DFT results

Cs3K3Bi2 [P3m1], in the Cs3Rb3Bi2 lattice
functional: DFT-HSE06
average nearest-neighbor distance ⟨d_NN⟩: 3.856 Å
average distance from the K site to its first coordination shell: 4.143 Å

VRh [Pmma], in the NbRh lattice
functional: PBEsol+SOC
theoretical E_gap: 0.00 eV

Rb2LaReN4 [I-4]
functional: DFT-HSE06
ΔE_f: -0.57 eV atom⁻¹

carbon diselenide (CSe2) [P4_2/mnm], starting from the P41212 structure
functional: DFT (LDA)
volume per atom: 26.2 Å^3/atom

Ga5NPAs3 [Cm]
functional: DFT-r2SCAN
remark: doubtful: the gap is so narrow that the bands may be inverted
electron effective mass m*: 0.05 m0

In6AlSb7 [R3m], +0.75% uniaxial strain parallel to [1-100]
functional: DFT-r2SCAN
volume per atom: 34.5 Å^3/atom

La2Ni3ZnSb4 [P-4m2]
functional: MACE-MPA-0 (machine-learned potential)
volume per atom: 21.2 Å^3/atom

D019 MoCo3, -1% uniaxial strain parallel to [1-100]
functional: PBEsol+DMFT
theoretical E_gap: 0.00 eV

LaSnTe3 [P-31m]
functional: r2SCAN+D3(BJ)
hole eff. mass (directional harmonic avg.): 0.904 m0

C10H8As3O6Ta [C2]
functional: HSE12
theoretical E_gap: 2.71 eV

B2 uranium antimonide
functional: DFT-r2SCAN
net magnetic moment μ: 1.51 μB per atom

MoCoSi [P4/nmm]
functional: revTPSS
remark: doubtful: it includes the strain energy of another functional's geometry
energy difference ΔE with respect to the Pnma phase: 78.29 meV per atom

YHfNi2 [P4/mmm]
functional: DFT (LDA)
theoretical E_gap: 0.00 eV

Zn8S5Se2Te [P3m1], (0001) plane strained biaxially by +1.5%, remaining dimensions unchanged
functional: DFT-r2SCAN
average nearest-neighbor distance ⟨d_NN⟩: 2.386 Å
shortest S–X distance (X in the first shell): 2.342 Å
longest S–X distance (X = first-shell neighbor): 2.407 Å

orthorhombic zinc silicon nitride
functional: PET-OMAD-S (machine-learned potential)
volume per atom: 10.3 Å^3/atom

Zr3Ir2PdGaAl2 [Amm2]
functional: DFT-r2SCAN
ΔE_f: -0.97 eV atom⁻¹

Sc4IrNi2Zn [R-3m], -1% uniaxial strain along [1-100]
functional: MACE-MPA-0 (machine-learned potential)
strain energy per atom: 0.668 meV per atom
longitudinal stress in uniaxial tension (+) or compression (−): -1.276 GPa

infinite-layer LaNiO2, +2.4% uniaxial strain parallel to [001]
functional: DFT (LDA)
average DOS within approximately ±0.2 eV of the Fermi level: 0.325 states/eV per atom
Fermi-surface average of v_F: 4.751 10⁵ m/s
near-E_F spin polarization: -9.99 %
maximum spin magnetic moment on a single atom: 0.123 μ_B

C16H6Cl2N4 [P2_1/c], at a pressure of 6 GPa
functional: r2SCAN+D4
hole eff. mass (directional harmonic avg.): 1.678 m0

L10 CoPt [P4/mmm], +0.5% uniaxial strain along [001]
functional: DFT-r2SCAN
volume per atom: 13.4 Å^3/atom
lab value: unstrained CoPt (P4/mmm): volume = 13.34 Å³/atom (diffraction)

open-framework Si (Si24) [Cmcm]
functional: r2SCANh
theoretical E_gap: 1.14 eV
lab value: band gap = 1.29 eV (powder, optical absorption edge)

MgZnS2 [Pmc2_1]
functional: DFT-r2SCAN
theoretical minimum direct energy gap: 3.321 eV

Ni3Cu5 [P4mm], +1% uniaxial strain along [110]
functional: DFT-PBEsol
average DOS within approximately ±0.2 eV of the Fermi level: 0.948 states/eV per atom
strain energy per atom: 0.590 meV per atom
longitudinal stress in uniaxial tension (+) or compression (−): 1.769 GPa

FeCo3Pd3 [Imm2], at a pressure of 8 GPa
functional: MACE-MPA-0 (machine-learned potential)
volume per atom: 12.7 Å^3/atom

In4SeS2 [R-3m]
functional: mBEEF
remark: doubtful: it includes the strain energy of another functional's geometry
ΔE_f: -0.35 eV atom⁻¹

FeRh2In3 [P4/mmm]
functional: DFT-PBEsol
remark: not the ground state
elastic tensor component C13: 120.1 GPa
elastic tensor component C33: 149.6 GPa
elastic tensor component C44: 82.31 GPa
maximum spin magnetic moment on a single atom: 2.205 μ_B
ν_VRH: 0.340

SrCaPt6Al4 [P6/mmm], in the SrCaPt6Ga4 lattice
functional: DFT-HSE06
theoretical E_gap: 0.00 eV

MgCd2HgS4 [I-42m], +1.6% axial strain along [100] at fixed cross-section
functional: revTPSS
hole eff. mass (directional harmonic avg.): 0.429 m0
median optical transition energy E_med: 5.581 eV

HgPb2Sn3Te5Se [Cm]
functional: DFT-PBEsol
average DOS within approximately ±0.4 eV of the Fermi level: 0.297 states/eV per atom

Zn2MnO3 [P-3m1]
functional: DFT-r2SCAN
net magnetic moment μ: 0.83 μB per atom

Ag2PbSiO4 [P-6m2]
functional: DFT-r2SCAN
hole eff. mass (directional harmonic avg.): 1.300 m0

In4NAs3 [P3m1], +1% uniaxial strain along [0001]
functional: DFT-r2SCAN
lattice parameter a: 4.116 Å
lattice parameter c: 13.72 Å
density ρ: 5.760 g/cm³
average nearest-neighbor distance ⟨d_NN⟩: 2.464 Å
shortest N–X distance (X in the first shell): 2.170 Å
longest N–X distance (X = first-shell neighbor): 2.430 Å